Compound  Symmetry  Case  Functional  Remark  Result  expt.
InBi (indium bismuthide)  I4/m  (100) face, d$_{slab}$ = 12.0 Å  DFT-LDA  -  DOS near E$_{F}$ (about ±0.2 eV) 0.562 states/eV per atom  -
Hf6HgBiPb  P-6  -  r²SCAN  -  cell volume per atom 23 Å^3/atom  -
PbZnBa  Cmcm  -  SevenNet-l3i5 (machine-learned potential)  -  cell volume per atom 34 Å^3/atom  PbZnBa (P63/mmc): volume 32.34 Å³/atom (diffraction)
Sc3CuAl2  P4/mmm  -  r²SCAN  -  lattice parameter along the a axis 3.213 Å; c lattice constant 10.80 Å; ρ 3.758 g/cm³; average nearest-neighbor distance 2.872 Å; average distance from Cu to its 8 nearest neighbors 2.791 Å  -
MoSiGe  I4mm  -  WC  -  calculated bandgap 0.0 eV  -
2H-tantalum(IV) sulfide  P6$_{3}$/mmc  C$_\text{S}$, 1 out of 16  TM  -  DOS near E$_{F}$ (about ±0.4 eV) 0.463 states/eV per atom  -
GaAu$_{2}$Mn (110) surface  Fm$\bar{3}$m  d$_{slab}$ = 8.9 Å  PBEsol+DMFT  -  calculated bandgap 0.0 eV  -
YPSe  Cm  -  vdW-DF-cx  -  calculated energy gap between occupied and unoccupied states 0.000 eV  -
ordered VMn$_{2}$Ge$_{0.5}$Si$_{0.5}$  P4/mmm  neutral vanadium on the germanium site, 32-site supercell  vdW-DF-cx  -  DOS near E$_{F}$ (about ±0.4 eV) 0.753 states/eV per atom; spin polarization around the Fermi energy -21.44 %; total spin magnetic moment of the cell 4.103 Bohr magnetons; largest local spin magnetic moment μ$_{spin}$ 0.455 Bohr magnetons  -
D019 Fe3Ge  P63/mmc  -  HISS  doubtful: the cells may be in different spin or electronic states, so their differences needn't come from the stated change  DOS near E$_{F}$ (about ±0.4 eV) 0.266 states/eV per atom; spin polarization around the Fermi energy -19.81 %; largest local spin magnetic moment μ$_{spin}$ 3.103 Bohr magnetons  ordered moment 2 μB (hexagonal kagome, Mn3Sn type, for Fe)
Ba$_{3}$Na$_{3}$AsSb$_{2}$ (10$\bar{1}$0) surface  P$\bar{6}$2m  d$_{slab}$ = 14.4 Å  GGA-PBEsol  -  conduction band minimum below the vacuum level 2.3 eV  -
K4BeP2  R-3m  (11-20) surface, 8.3 Å film  HSEsol  -  valence band maximum below the vacuum level 2.9 eV  -